NiO (Fm-3m) (-0.75% biaxial strain in the (001) plane) was studied in DFT-LDA (remark: not the ground state; doubtful), where its elastic strain energy equals -1.078 meV per atom and its average of the two in-plane principal stresses (tension taken as positive) equals -2.885 GPa.

SnSi4C5 (Imm2) ((001)-plane biaxial strain: +1%, cell clamped out of plane) was studied in DFT-LDA (remark: doubtful), where its m_e* equals 0.30 m₀.

Mn3PtN (P-4m2) was studied in PET-OMat-S (machine-learned potential) (remark: doubtful), where its E_f equals -0.40 eV/atom.

Within DFT (PBE), FeNi5O6 (C2/m) (biaxially strained by +2% in the (001) plane) (remark: not the ground state) is found to have a length of lattice vector a of 15.89 Å, a b-axis length of 3.057 Å, a cell parameter along the c axis of 5.104 Å, a crystal density of 6.333 g/cm3, a mean nearest-neighbour distance of 2.104 Å and a min. Fe–1NN distance of 2.081 Å.

Within MACE-MPA-0 (machine-learned potential), Zn5SeTe4 (R3m) is found to have a modulus of rigidity (Hill average) of 20.91 GPa, a polycrystalline Young's modulus (Hill) of 54.61 GPa, a C11 of 80.61 GPa, a C12 of 33.58 GPa, a C13 of 26.71 GPa and a C33 of 86.07 GPa.

In5GaP6 (P-4m2) was studied in DFT (PBEsol), where its atomic volume equals 24.5 Å^3/atom.

Within GW (G0W0@LDA), wurtzite magnesium telluride (P6_3mc) is found to have a calculated smallest valence-to-conduction band gap at the same k-point of 3.435 eV. Experiment gives it a band gap of 3.49 eV (β, wurtzite, direct).

InGaO3 (R32) ((0001)-plane biaxial strain: -2.25%, cell clamped out of plane) was studied in DFT (PBE), where its mean nearest-neighbour distance equals 2.024 Å, its min. O–1NN distance equals 1.971 Å and its largest O–ligand distance in the first coordination shell equals 2.081 Å.

Within DFT (PBEsol), Au3Cu5Sn8 (Pm) is found to have an E_f of -0.13 eV/atom.

Within PET-OMAD-S (machine-learned potential), HfSiC2 (P3m1) is found to have a C11 of 287.8 GPa, a C12 of 102.8 GPa, a C13 of 104.5 GPa, a C33 of 335.2 GPa and a C44 of -4.27 GPa.

Within RPBE, Fe3Co2Cu7 (P-4m2) (remark: doubtful: it includes the strain energy of another functional's geometry) is found to have an E_f of 0.20 eV/atom.

Within DFT (PBE), P2TeSe (R-3m) (remark: doubtful) is found to have an average Fermi velocity of 12.96 10⁵ m/s.

calcium nitride chloride (Ca2NCl) (R-3m) ([0001] axis strained uniaxially by -2%) was studied in DFT (PBEsol), where its low-frequency dielectric constant equals 13.2.

Cd2Zn2S3Se (P3m1) was studied in PBE0, where its calculated electronic band gap equals 3.02 eV.

TaW2N3 (R32) (biaxially strained by +2% in the (0001) plane) was studied in DFT-LDA, where its density of states within about 0.2 eV of the Fermi energy equals 0.480 states/eV per atom.

cubic BaTiO3 (Pm-3m) (-3% biaxial strain in the (111) plane, other dimensions held) was studied in GW (G0W0@PBE), where its calculated electronic band gap equals 3.11 eV. Experiment gives unstrained BaTiO3 (Pm-3m) a band gap of 3.41 eV (thermal gap from high-temperature equilibrium conductivity (above 600 C), conductivity minimum vs PO2).

Ruddlesden-Popper Sr2TiO4 (I4/mmm) was studied in DFT (PBEsol), where its E_f equals -3.18 eV/atom. Measurements on it find a formation enthalpy of -2287.4 kJ/mol (298 K).

Si2CGe (I-42d) was studied in PET-OMat-S (machine-learned potential), where its lowest optical phonon frequency at Γ (imaginary shown as negative) equals 148.1 cm-1.

elemental iron (Fe) (Fm-3m) was studied in rVV10 (remark: doubtful), where its B_0 equals 290 GPa. Measurements on Fe (α, Im-3m) find a bulk modulus of 170 GPa.

half-Heusler HfPtGe was studied in r2SCAN meta-GGA, where its hole effective mass (harmonic mean over directions) equals 0.306 m₀, its modulus of rigidity (Hill average) equals 68.72 GPa, its polycrystalline Young's modulus (Hill) equals 181.3 GPa, its C11 equals 232.4 GPa and its C12 equals 134.7 GPa.

Within r2SCAN+rVV10, Sn2SSe (Pmc2_1) is found to have a calculated electronic band gap of 0.74 eV.

manganese monotelluride (MnTe) (P6_3/mmc) was studied in DFT (PBEsol) (remark: not the ground state; without LO-TO splitting), where its highest-frequency Γ mode without LO–TO splitting equals 177 cm-1. In experiments on MnTe (F-43m), the highest zone-centre phonon is 190 cm⁻¹ (film, 17 K, Raman scattering).

Within DFT (PBE), PbCdTe2 (P3m1) is found to have an E_f of -0.32 eV/atom.

An isolated sheet of InGaS2 was studied in r2SCAN meta-GGA (remark: doubtful), where its hole effective mass (harmonic mean over directions) equals 3.535 m₀.

Within PET-MAD-S 1.6 (machine-learned potential), Hf2ZrAl (Pmm2) ((010)-plane biaxial strain: +1.6%, cell clamped out of plane) is found to have an elastic strain energy of 7.803 meV per atom and an average of the two in-plane principal stresses (tension taken as positive) of 3.549 GPa.

PbGe3 (P-6m2) was studied in r2SCAN+rVV10, where its E_f equals 0.20 eV/atom.

ZrO2 (P42/nmc) (-1% uniaxial strain along [001]) was studied in DFT (PBEsol), where its length of lattice vector a equals 3.589 Å, its cell parameter along the c axis equals 5.126 Å, its crystal density equals 6.197 g/cm3, its mean nearest-neighbour distance equals 2.078 Å, its min. Zr–1NN distance equals 2.078 Å and its largest Zr–ligand distance in the first coordination shell equals 2.078 Å. As measured, unstrained ZrO2 (P42/nmc) has a = 3.599, c = 5.159 Å (powder X-ray diffraction). As measured, unstrained ZrO2 (tetragonal, P42/nmc) has a density of 6.1 g/cm³ (high-temperature form).

Within HSE06 hybrid DFT, TaVNb2O10 (Cm) (remark: doubtful: the cells may differ in a second way, such as a distortion that only some of them made, so their differences needn't come from the stated change) is found to have a calculated electronic band gap of 2.49 eV.

Within SCAN, SnMoS2Se2 (P3m1) (remark: doubtful: it includes the strain energy of another functional's geometry) is found to have an E_f of -0.34 eV/atom.

Na2NiO2 (I4/mmm) was studied in LAK (remark: not the ground state), where its largest local spin magnetic moment μ_spin equals 1.376 μ_B.

Within DFT (PBE), Co2Ni3Cu2 (R3m) (biaxially strained by -1% in the (0001) plane) is found to have a length of lattice vector a of 2.476 Å, a cell parameter along the c axis of 43.59 Å, a crystal density of 9.066 g/cm3, a mean nearest-neighbour distance of 2.476 Å, a min. Cu–1NN distance of 2.476 Å and a largest Cu–ligand distance in the first coordination shell of 2.580 Å.

RhCoCuNi (Pmm2) (Pmm2 ordering, 50% unlike pairs) was studied in r2SCAN meta-GGA, where its net magnetic moment μ equals 0.96 μ_B/atom.